Calculated properties

| Compound | Symmetry | System | observed | Theory | Mean atomic volume [Å^3/atom] |
|---|---|---|---|---|---|
| RhPdAs | Pnma | - | - | DFT-r2SCAN | 15.0 |
| Ta3Mo3B2P | P-62m | spin-restricted | - | DFT-r2SCAN | 13.6 |
| CsHg | P-1 | - | - | DFT-PBE | 52.7 |
| rock salt europium monoxide | - | - | volume = 17.01 Å³/atom (diffraction) | DFT-r2SCAN | 16.1 |
| BaSr2SiO5 | I4/mcm | - | - | DFT-r2SCAN | 14.9 |
| (POCl3)(P4O9) | Cm | - | - | r2SCAN+D4 | 17.7 |
| Lu3Hf4Nb3O20 | P-1 | - | - | r2SCANh | 11.5 |
| NaCl-type zirconium monosulfide | - | - | ZrS (P4/nmm): volume = 19.88 Å³/atom (diffraction) | r2SCAN+rVV10 | 17.7 |
| HfNiBeB3 | Amm2 | - | - | DFT-r2SCAN | 9.1 |
| TlAg6Se3 | P63/m | - | - | DFT-PBE | 22.6 |
| GdPdIn | P-62m | - | - | DFT-PBE | 22.7 |
| Rb2CuRhCl6 | Fm-3m | - | - | r2SCAN+rVV10 | 22.7 |
| Y2SbAs | R-3m | - | - | r2SCAN+rVV10 | 26.9 |
| Ba2YAsO6 | Fm-3m | - | - | DFT-r2SCAN | 13.8 |
| Tl2AgTaTe4 | I-42m | - | - | r2SCAN+rVV10 | 31.6 |
| Y3Co4Si11 | P4mm | - | - | DFT-r2SCAN | 14.9 |